| crystal | space group | case | theory | remark | calculated Eg^dir [eV] | observed |
|---|---|---|---|---|---|---|
| Sn2GeSi | P3m1 | at 4.5 GPa | LAK | - | 0.401 | - |
| InScO3 | R32, #155 | - | HSEsol | - | 4.427 | - |
| Sc6InN7 | Immm, #71 | - | GGA-PBEsol | - | 0.396 | - |
| AlN | Fm-3m | - | HSE06+D3(BJ) | - | 7.179 | AlN (F-43m): smallest direct gap = 5.93 eV (film, spectroscopic ellipsometry) |
| LiInPI | R3m, #160 | fixed LiInPBr cell | HSE06@PBE | - | 1.393 | - |
| Al2SeS | - | sheet | PBEsol+SOC | - | 2.599 | - |
| zincblende SiGe | - | +3.6% biaxial strain parallel to (110), zero out-of-plane strain | GW (G0W0 from PBEsol) | - | 1.502 | - |
| ScAlAs2 | P3m1 | at 4 GPa | WC | - | 1.571 | - |
| CsSrCl3 | P1, #1 | - | PBE0@PBE | - | 7.199 | - |
| CuInSSe | Pmm2, #25 | - | HSE03 | - | 0.730 | CuInSSe (alloy, I-42d): band gap = 1.2 eV |
| Sc2InN3 | P4/mmm, #123 | uniaxial [001] strain of +3% | HSEsol | doubtful: the step to a band edge, which was taken from another method's bands, may not hold here | 1.303 | - |
| Pb2ZrTiO6 | I4mm, #107 | - | LAK | - | 3.313 | - |
| AlAs | - | - | PW91 | - | 1.905 | smallest direct gap = 3.13 eV |
| GeSi3O8 | P2/m, #10 | -3.6% axial strain along [100] at fixed cross-section | PBE0 | - | 6.696 | - |
| zincblende BeSe | F-43m, #216 | - | GW (G0W0 from PBE) | - | 5.569 | smallest direct gap = 5.5 eV (zincblende, direct gap at zone centre) |
| BeSc2P2Se | P-6m2, #187 | - | r²SCAN | - | 1.684 | - |